First-principles data

According to GGA-PBEsol, a neutral vacant Sn site in RhSn4 [C2/m] (30-atom cell, Rh-rich) (remark: doubtful: the cell, or its vacuum, may be too small for this result) has a formation energy E_f of 1.0 eV.

At the MACE-MPA-0 (machine-learned potential) level, In incorporated on the vanadium sublattice in Cr3Si-type V3Ge (1 in 24) shows a substitution energy of 1.9 eV.

At the r²SCAN level, the (100) surface plane of Ag2Te2Se [C2/m] (3.5 Å film) shows an E_vac − EF of 5.2 eV.

At the r²SCAN level, Ag2GeS3 [Imm2] shows a computed minimum direct band gap of 0.244 eV. In experiments on Ag2GeS3 (Cmc21), the smallest direct gap is 2.13 eV (powder, UV-vis diffuse reflectance).

According to EAM (force field), ordered Ta2W0.5Mo0.5 [P4/mmm] has a bulk modulus B of 215 GPa.

At the HSE level, CsAgCl3 [I4/mmm] (remark: doubtful) shows a density of states N(E) averaged over approximately EF ± 0.4 eV of 0.184 states/eV per atom.

At the PET-OMat-S (machine-learned potential) level, RuRh2CoAl4 [C2/m] shows a cell volume per atom of 13 A^3/atom.

According to optB88-vdW, the (010) surface plane of Hf2TiMoN2 [Amm2] (14.9 Å film) (remark: doubtful: it includes the strain energy of another functional's geometry) has a surface energy per unit area of 2.7 J/m2.

According to HSE, a neutral O vacancy (3-fold site) in Ca2MnSbO6 [C2/m] (40-atom cell) (remark: not the ground state) has a computed maximum bandgap in the neighbourhood of the Fermi energy of 1.528 eV, a computed energy gap between occupied and unoccupied states of 1.528 eV, a total spin magnetic moment of the cell of 16 μ_B and a highest spin moment of any atom of 3.468 μ_B.

At the PBEsol+D3 level, the (010) surface plane of ordered CdS0.2Se0.4Te0.4 [Cm] (4.4 Å film) (remark: doubtful: it includes the strain energy of another functional's geometry) shows a surface energy per unit area of 0.4 J/m2.

At the r²SCAN level, Cd incorporated on the Sn sublattice (4-fold site) in Ru3Sn7 [Im-3m] (1 in 28) (remark: doubtful) shows a substitution energy of 0.8 eV.

According to rVV10, a 2D form of ordered MoSe0.5Te1.5 [Cm] (2 layers) has a computed minimum direct band gap of 0.851 eV.